We ran BEEF-vdW on orthorhombic ZrNbW (Imma) and found that its volume per atom is 19.5 A^3/atom. We ran LDA on rhombohedral Ga2NAs (R3m) (under 3 GPa pressure) and found that its volume per atom is 15.9 A^3/atom. When rhombohedral LiCa3Ru2Ga6 (R3m) is calculated with HSE06, the volume per atom is 18.4 A^3/atom. We ran HISS on zinc-blende InSb (F-43m) and found that its volume per atom is 34.4 A^3/atom. When InSb (F-43m) is measured, the volume is 33.98 Å³/atom (diffraction). We ran PBEsol on rhombohedral WNi4 (R-3m) and found that its volume per atom is 11.8 A^3/atom. In experiments on WNi4 (I4/m), the volume is 11.67 Å³/atom (diffraction). We ran PBEsol+SOC on cubic HfGe (Fm-3m) and found that its volume per atom is 19.4 A^3/atom. We ran r2SCAN on cubic Na3SeF (Pm-3m) and found that its volume per atom is 17.9 A^3/atom. When tetragonal K2Ca2BiAs (P4mm) is calculated with LDA, the volume per atom is 34.5 A^3/atom.